Rh2Sb [P63/mmc] by DFT-LDA -> cell volume per atom 17.2 Å^3/atom; vs measured: Rh2Sb (Pnma): volume 15.89 Å³/atom (diffraction)
Sr2ScSbO6 [C2/m] by DFT (PBEsol) -> cell volume per atom 12.9 Å^3/atom